Calculated properties

Compound, Space group, experiment, Method, Volume [Å³/atom]
NbLa3O6, No. 167, -, DFT-PBE, 14.2
AsTe2, No. 5, -, r2SCAN+rVV10, 30.4
PdNiP, No. 189, -, DFT-r2SCAN, 12.5
silver iodate (AgIO3), No. 62, AgIO3 (Pca21): volume = 15.94 Å³/atom (diffraction), DFT-r2SCAN, 15.9